First-principles data

Formula & Space group & Case & Method & Remark & Volume [Å³/atom] & measured \\
\hline
ε-InSe & #187 & - & DFT-LDA & - & 28 & - \\
CuZnSr2O4 & #38 & - & SevenNet-0 (machine-learned potential) & - & 14 & - \\
MnSrCs2I4Br2 & #139 & - & GGA-PBEsol & - & 40 & - \\
AlGaIn2P4 & #160 & - & GGA-PBEsol & - & 23 & - \\
α-InCuSe2 & - & - & r²SCAN & - & 25 & volume 24.26 Å³/atom (diffraction) \\
Nb2LuLaO8 & #8 & -1% equibiaxial strain in (001) & r²SCAN & - & 13 & - \\
PtFrF6 & #166 & +1% equibiaxial strain in (0001) & HSE03 & doubtful: the run may have ended in a false, metastable or unconverged electronic or spin state & 21 & - \\
CsRbLa2O4 & P-6m2 & - & MS-PBEl & - & 21 & - \\
VTiHfN3 & #156 & +0.8% equibiaxial strain in (0001) & r²SCAN & - & 10 & - \\
ordered TiS1.5Te0.5 & #156 & - & BEEF-vdW & - & 23 & - \\
ordered AlP0.75As0.25 & #160 & -1.5% equibiaxial strain in (0001) & OFR2 & - & 20 & - \\
Zn3PbHgS3Te2 & #8 & - & HSE & - & 27 & - \\
ZrPtAl & P63/mmc & - & HSE & - & 17 & - \\
Ag2IrTi & #123 & - & DFT-LDA & - & 15 & - \\
Zn2Sn2AsBiSb2 & #5 & - & GGA-PBEsol & - & 30 & - \\
AlZn2CuLa & #44 & - & GGA-PBEsol & - & 19 & - \\